{"compound": "NbWMo₂S₈", "space_group": "P-6m2", "system": "at 1.5 GPa", "method": "GFN1-xTB (tight binding)", "volume [Å³ per atom]": 16.7}
{"compound": "ferrous selenide (FeSe)", "system": "2D sheet, biaxial strain ε∥ = +1%", "method": "DFT (PBEsol)", "remark": "doubtful", "lowest optical phonon at the zone centre (negative if imaginary) [cm⁻¹]": 148.6}
{"compound": "Al₂NP", "space_group": "R3m", "system": "(0001) in-plane biaxial strain of +2.4%, no out-of-plane cell relaxation", "method": "vdW-DF-cx", "lowest optical phonon at the zone centre (negative if imaginary) [cm⁻¹]": 148.9}
{"compound": "InGa3O6", "space_group": "R3", "method": "HSE06@PBE", "calculated smallest direct gap [eV]": 3.499, "experiment": "In0.5Ga1.5O3 (alloy, monoclinic beta-Ga2O3 type (dominant), C2/m): band gap = 4.55 eV (film)"}
{"compound": "Ga₃SbN₄", "space_group": "P-43m", "system": "lattice parameters set to Ga₃AlN₄ values", "method": "DFT-LDA", "density of states within about 0.2 eV of the Fermi level [states/eV per atom]": 0.353}
{"compound": "Cs₂Sn₂Cl₃Br₃", "space_group": "P-4m2", "system": "uniaxial strain ∥ [100]: +3.6%, transverse dimensions constant", "method": "DFT-LDA", "calculated smallest direct gap [eV]": 0.527, "experiment": "unstrained CsSnCl1.5Br1.5 (alloy, Pm-3m): band gap = 2.26 eV (diffuse reflectance)"}
{"compound": "h-BN", "space_group": "P63/mmc", "system": "+3% biaxial strain in the (0001) plane", "method": "rev-vdW-DF2", "energy relative to the unstrained cell [meV/atom]": 49.74, "mean in-plane stress, positive in tension [GPa]": 27.96}
{"compound": "spinel Y₂CdS₄", "method": "DFT-LDA", "volume [Å³ per atom]": 23.9}